F2O5S2(110) surface (P-421c); r2SCAN+rVV10; surface energy γ 0.1 J/m2
Ag3Ca2Zn (Cm); r2SCAN; mass per unit volume 5.80 g/cm^3; energy relative to the most stable decomposition products -4 meV atom⁻¹; atomisation energy per atom 2.67 eV/atom; density of states at the Fermi energy 0.44 per eV per atom
Bi2Pt (P31m); rev-vdW-DF2; volume 26 Å^3/atom [lab value: Bi2Pt (Pa-3): volume = 25.08 Å³/atom (diffraction)]
Bi24O41V2 (P222), Cu-for-Bi substitution (Cu(Bi)); r2SCAN, against HSE06's band edges; EA − EV 0.67 eV; deepest defect level measured from the nearest band edge 1.23 eV
DyPt3Si2 (C2/m); r2SCAN (remark: 4f levels left out); calculated band gap 0.0 eV
La3O6V(201) surface (Cmc21); r2SCAN; surface energy γ 0.9 J/m2
D022-Ga3Ti; PBEsol; surface energy weighted by Wulff facet area fractions 1.52 J/m2; fraction of the Wulff shape covered by the predominant {hkl} family 42 %; Wulff shape flatness 1; elongation of the Wulff shape 1.08; sphericity (Wulff construction) 0.96; formation energy at a particle size of 5 nm -0.251 eV/atom
WFeB (Pnma), (013) surface; r2SCAN; WF 4.7 eV
InPd5Y12(111) surface (Immm); r2SCAN; surface energy γ 1.1 J/m2
Ge3Pd5Sc2(010) surface (Cmc21); r2SCAN; surface energy γ 1.2 J/m2
O3SiZn (Ibam), N interstitial (N(i)); r2SCAN, against HSE06's band edges (remark: relaxed again into space group Pbca, with a volume 21% smaller than its try's); EC − ED 3.60 eV; EA − EV 3.75 eV; deepest defect level measured from the nearest band edge 1.94 eV
cristobalite-like GeSe2 (I-42d), (101) surface; r2SCAN+rVV10; surface energy γ 0.6 J/m2
Co6Sn2B (Fm-3m), (111) surface; r2SCAN; WF 4.4 eV
Br3CaNa (R-3); HSE06; calculated band gap 5.9 eV
Mg3Nb6O11 (P-3m1); PBEsol; bulk modulus 195 GPa
Hg2MgTe3 (Cc), temperature: 300, doping: 20; a constant relaxation time in r2SCAN with spin-orbit coupling; S (p-type, 10²⁰ cm⁻³, 300 K, constant τ) 110 μV K⁻¹